Computed values

compound  symmetry  functional  mean atomic volume [Å^3/atom]  expt.
SrZn5  P6/mmm, #191  PET-MAD-S 1.6 (machine-learned potential)  18.2  SrZn5 (Pnma): volume = 19.59 Å³/atom (diffraction)